Compound  Space group  Functional  Result  measured
β-HGaO2  Pmn21  LDA  formation energy -1.90 eV/atom  HGaO2 (Pnma): formation enthalpy -705.1 kJ/mol (powder, from solubility measurements and heat-capacity entropy)
intermetallic Li4AuInSn2  R-3m  PET-OMat-S (machine-learned potential)  atomic volume 18.4 Å³ per atom  -